cubic FeVSb / GW (G0W0@PBEsol) / calculated smallest direct gap: 0.962 eV
rhombohedral LiSiNO in R3m, No. 160 / B1WC / calculated smallest direct gap: 6.093 eV
rhombohedral InAl4CuO8 in R3m, No. 160, on the lattice of CuAl4GaO8 / LDA / calculated smallest direct gap: 0.745 eV
tetragonal Zn2HgCdSe4 in P-42m, No. 111 / HSE06 / calculated smallest direct gap: 1.278 eV
trigonal RuHfI6 in P-31m, No. 162, +1.5% biaxial strain in the (0001) plane, other dimensions held / HSE06+D3 / calculated smallest direct gap: 2.668 eV / energy relative to the unstrained cell: 0.458 meV/atom / mean in-plane stress, positive in tension: 0.178 GPa
trigonal Zn3Cd3S2Se4 in P3m1, No. 156, -0.8% uniaxial strain along [1-100] / PBEsol / calculated smallest direct gap: 0.684 eV
orthorhombic ZnMgO2 in Pmmn, No. 59, at 8 GPa / HSE06 / calculated smallest direct gap: 5.094 eV [lab value: ZnMgO2 (alloy, P63mc): band gap 4.5 eV (film)]
HRhSe2 in Pmn21 / r²SCAN+D3(BJ) / calculated smallest direct gap: 0.491 eV
rhombohedral germanium selenide in R-3m, No. 166, +1.2% shear strain between [1-100] and [11-20] / HSEsol (remark: doubtful: the gap is so narrow that the bands may be crossed or inverted) / calculated smallest direct gap: 0.356 eV [lab value: unstrained GeSe (Pnma): smallest direct gap 1.15 eV (single crystal, room-temperature absorption)]
tetragonal strontium orthoplumbate in I4/mmm, No. 139, on the lattice of Sr2GeO4 / HSE06 / calculated smallest direct gap: 4.982 eV [lab value: unstrained Sr2PbO4 (orthorhombic Pbam): band gap 1.75 eV (powder, 300 K, UV-Vis diffuse reflectance)]
orthorhombic SiGe in Amm2, No. 38, +3% shear strain between [100] and [001] / HSE06 / calculated smallest direct gap: 1.015 eV / energy relative to the unstrained cell: 4.520 meV/atom / shear stress: 2.254 GPa
tetragonal bismuth oxyselenide in I4/mmm, No. 139, +0.5% uniaxial strain along [001] / HSE06 / calculated smallest direct gap: 2.261 eV
tetragonal CuCaTeF in P4/nmm, No. 129, +0.75% biaxial strain in the (001) plane / vdW-DF3-opt2 / calculated smallest direct gap: 1.713 eV
In2AlBP4 in Amm2 / TPSSh / calculated smallest direct gap: 0.894 eV
orthorhombic magnesium silicon nitride, +1.2% uniaxial strain along [100] / M05 / calculated smallest direct gap: 7.284 eV [lab value: MgSiN2 (Pna21): smallest direct gap 6.35 eV (film, optical transmittance)]
CaSbO2Cl in P21/m / evGW@r²SCAN / calculated smallest direct gap: 6.094 eV
AgGaSTe in I212121 / HISS / calculated smallest direct gap: 1.973 eV
hexagonal TlLa2RbSe4 in P-6m2, No. 187 / revPBE0 / calculated smallest direct gap: 3.945 eV
Hg2Ge2P3Sb in C2, on the lattice of Hg2Ge2P3As / HSEsol / calculated smallest direct gap: 0.669 eV
K2Sn2TeSe5 in P1 / M06-2X / calculated smallest direct gap: 4.468 eV
monoclinic Y4GeO8 in C2/m, No. 12 / r²SCAN+rVV10 / calculated smallest direct gap: 3.631 eV
GeSiC2 in P-6m2, +1% uniaxial strain along [1-100] / TASK / calculated smallest direct gap: 2.353 eV
trigonal PdCsO6Br in P312, No. 149 / HSE06 / calculated smallest direct gap: 3.179 eV
tetragonal Al4InP3As2 in I-4m2, No. 119 / PBEsol / calculated smallest direct gap: 1.137 eV
tetragonal Ga3P2Sb in I-4m2, No. 119, +1.6% biaxial strain in the (001) plane / r2SCAN / calculated smallest direct gap: 0.754 eV [lab value: Ga3P2Sb (alloy, F-43m): band gap 1.7 eV (film, spectroscopic ellipsometry)]
tetragonal strontium disulfide in I4/mcm, No. 140, at 4.5 GPa / LDA / calculated smallest direct gap: 1.645 eV
InGa3P2Sb2 in P-4m2, -2% biaxial strain in the (001) plane / PBEsol (remark: doubtful: the gap is so narrow that the bands may be crossed or inverted) / calculated smallest direct gap: 0.041 eV
orthorhombic CdMgSTe in Pmm2, No. 25, -4.5% biaxial strain in the (001) plane, other dimensions held / HSE06 / calculated smallest direct gap: 2.001 eV
zinc-blende GaN in F-43m, +2.25% uniaxial strain along [111], other dimensions held / revPBE0 / calculated smallest direct gap: 3.495 eV [lab value: unstrained GaN (zincblende, F-43m): band gap 3.23 eV (direct, modulated photoreflectance)]
rhombohedral Zn4MgSe5 in R3m, No. 160 / HSE06 / calculated smallest direct gap: 2.529 eV / hole mass (harmonic mean over directions): 0.352 m_e
trigonal SnCa2Se3 in P-3m1, No. 164 / HSE06 / calculated smallest direct gap: 1.877 eV / hole mass (harmonic mean over directions): 0.394 m_e
triclinic Tl2SiSe3 in P-1, No. 2 / HSE06 / calculated smallest direct gap: 2.594 eV